PdPtCo2O4 in P2/m, #10, under biaxial strain of +2.25% in the (010) plane, other dimensions fixed
functional: DFT (PBE)
density of states within about 0.2 eV of the Fermi level: 0.244 states/eV per atom
energy relative to the unstrained cell: 17.38 meV/atom
mean in-plane stress, positive in tension: 11.39 GPa

HfN in P6_3/mmc, #194, uniaxial strain ε = +1.6% along [0001]
functional: DFT (PBEsol)
density of states within about 0.2 eV of the Fermi level: 0.288 states/eV per atom

In in Pm-3m, #221
functional: LDA+SOC
density of states within about 0.2 eV of the Fermi level: 0.564 states/eV per atom
mean Fermi velocity: 12.79 10⁵ m/s

ZrTiGe2Si2 in F222, #22, biaxially strained by +0.75% in the (001) plane
functional: DFT (PBE)
density of states within about 0.2 eV of the Fermi level: 0.360 states/eV per atom
energy relative to the unstrained cell: 1.408 meV/atom
mean in-plane stress, positive in tension: 1.974 GPa

Li2ScTaS4 in P2/m, #10
functional: optB88-vdW
density of states within about 0.2 eV of the Fermi level: 0.346 states/eV per atom

B2 AgLa, biaxially strained by -1% in the (001) plane
functional: DFT (PBEsol)
density of states within about 0.2 eV of the Fermi level: 1.073 states/eV per atom
mean Fermi velocity: 4.478 10⁵ m/s

MnTe in P6_3/mmc, #194, biaxially strained by +1.5% in the (11-20) plane
functional: DFT (PBEsol)
remark: doubtful
density of states within about 0.2 eV of the Fermi level: 0.348 states/eV per atom

TaNb3VN5 in R3m, #160, pressure: 2 GPa
functional: DFT (PBEsol)
density of states within about 0.2 eV of the Fermi level: 0.524 states/eV per atom

cubic SrRuO3 in Pm-3m, #221
functional: DFT (PBEsol)
remark: not the ground state
density of states within about 0.2 eV of the Fermi level: 0.484 states/eV per atom
spin polarisation near the Fermi level: 3.54 %
largest spin moment on one atom: 1.285 μB
experiment: SrRuO3 (Pnma): ordered moment 1.4 μB (for Ru, neutron powder diffraction)

TiAg in P4/nmm
functional: DFT (PBE)
density of states within about 0.2 eV of the Fermi level: 0.593 states/eV per atom
mean Fermi velocity: 4.022 10⁵ m/s

MnP-type NiSi, biaxially strained by +2% in the (001) plane
functional: DFT (PBE)
density of states within about 0.2 eV of the Fermi level: 0.262 states/eV per atom
energy relative to the unstrained cell: 9.039 meV/atom
mean in-plane stress, positive in tension: 5.619 GPa

CoPd2NiGe4 in Pm, #6, uniaxial strain ε = +1.5% along [001]
functional: DFT-LDA
density of states within about 0.2 eV of the Fermi level: 0.314 states/eV per atom
energy relative to the unstrained cell: 1.284 meV/atom
uniaxial stress, positive in tension: 1.868 GPa

WHfSi2 in P-6m2, #187
functional: PW91
density of states within about 0.2 eV of the Fermi level: 0.463 states/eV per atom
mean Fermi velocity: 4.259 10⁵ m/s

MnVO4 in Cmmm, #65
functional: PW91
density of states within about 0.2 eV of the Fermi level: 0.474 states/eV per atom
spin polarisation near the Fermi level: -20.00 %
largest spin moment on one atom: 2.601 μB

SiPd in I-4m2, #119
functional: DFT-LDA
density of states within about 0.2 eV of the Fermi level: 0.513 states/eV per atom
mean Fermi velocity: 7.134 10⁵ m/s

TiMoN2 in P-3m1, #164, pressure: 7.5 GPa
functional: AM05
density of states within about 0.2 eV of the Fermi level: 0.247 states/eV per atom